Simulation summary

Q: What does r2SCAN+U give for orthorhombic ThCrO3 (Pnma)?
A: The density ρ is 8.40 g cm⁻³ and the energy relative to the most stable decomposition products is 215 meV atom⁻¹.

Q: What does r2SCAN+rVV10 give for Cs2NaPdCl6 (P4/mmm)?
A: The mean atomic volume is 27.2 Å³/atom.

Q: What does r2SCAN+rVV10 give for orthorhombic B2P3 (Cmc21)?
A: The density ρ is 2.86 g cm⁻³, the energy relative to the most stable decomposition products is 25 meV atom⁻¹ and the energy of cohesion is 5.02 eV atom⁻¹.

Task: estimate the HSE06+D3 result for monoclinic MgSiO4H2 (Pm).
Answer: magnetization M 0.00 μB/atom

Task: estimate the r²SCAN result for hexagonal Al3NiSc2 (P63/mmc).
Answer: calculated bandgap energy 0.00 eV

Task: estimate the GGA-PBE result for orthorhombic SnMgCa (Pnma).
Answer: shear modulus μ 29 GPa and elastic modulus 71 GPa

Q: What does HSE give for LuTaO4 (P2/c)?
A: The mean atomic volume is 12.4 Å³/atom.
Measurements on it find a volume of 11.92 Å³/atom (diffraction).

Task: estimate the r2SCAN+rVV10 result for monoclinic Zn3Se3·8H2O (P21).
Answer: E_form -0.98 eV atom⁻¹

Task: estimate the r²SCAN result for hexagonal Co4MnTh (P63mc).
Answer: largest atom-resolved magnetic moment 3.95 μB, saturation magnetization 1.31 T, absolute spin polarisation at the Fermi level 38 % and ferromagnetic stabilization energy relative to the lowest competing magnetic order 66 meV per magnetic atom

Q: What does r²SCAN give for orthorhombic Cr2CuTe2SeCl (Ima2)?
A: The magnetization M is 0.86 μB/atom.

Q: What does optB86b-vdW give for monoclinic InScHo2O6 (C2/m) (remark: 4f moments left out)?
A: The magnetization M is 0.00 μB/atom.

Q: What does r²SCAN give for orthorhombic CoW2B2 (Immm)?
A: The calculated bandgap energy is 0.00 eV.